We ran DFT (PBEsol) on HfNi6Sn in P4/mmm, no. 123 and found that its resistivity ρ at 300 K is 18.1 uOhm cm.

We ran DFT (PBEsol) on CaRuRhAs2 in I-4m2, no. 119 and found that its resistivity ρ at 300 K is 35.6 uOhm cm.

When Ba2Au2In in Immm is calculated with DFT (PBEsol), the resistivity ρ at 300 K is 43.8 uOhm cm.

When HfTaNbC3 in I4mm, no. 107 is calculated with DFT (PBEsol), the resistivity ρ at 300 K is 20.2 uOhm cm.

We ran DFT (PBEsol) on NiSi2 in Fm-3m (+1% biaxial strain in the (001) plane) and found that its resistivity ρ at 300 K is 10.9 uOhm cm. Experiment gives unstrained NiSi2 (Fm-3m) a resistivity of 50 μΩ cm (295 K).

We ran DFT (PBEsol) on ZrAgAl2 in P4/mmm, no. 123 and found that its resistivity ρ at 300 K is 13.0 uOhm cm.

We ran r2SCAN meta-GGA on Zr4AsC2S in P-6m2, no. 187 (in the unit cell of Zr4AsN2S) and found that its resistivity ρ at 300 K is 29.5 uOhm cm.

We ran DFT (PBEsol) on YZn2 in P-62m, no. 189 and found that its resistivity ρ at 300 K is 58.3 uOhm cm.

We ran r2SCAN meta-GGA on PdNiSi2 in Pmc21, no. 26 and found that its resistivity ρ at 300 K is 14.3 uOhm cm.

We ran r2SCAN meta-GGA on Ta3MoGa2C2 in P3m1 and found that its resistivity ρ at 300 K is 26.7 uOhm cm.

When ordered MoSb0.5P0.5 in Pmn21, no. 31 is calculated with r2SCAN meta-GGA, the resistivity ρ at 300 K is 73.9 uOhm cm.

We ran r2SCAN meta-GGA on alpha-Ti in P63/mmc, no. 194 (+1% uniaxial strain parallel to [0001]) and found that its resistivity ρ at 300 K is 45.0 uOhm cm. As measured, unstrained Ti (P63/mmc) has a resistivity of 42 μΩ cm (293 K, handbook value).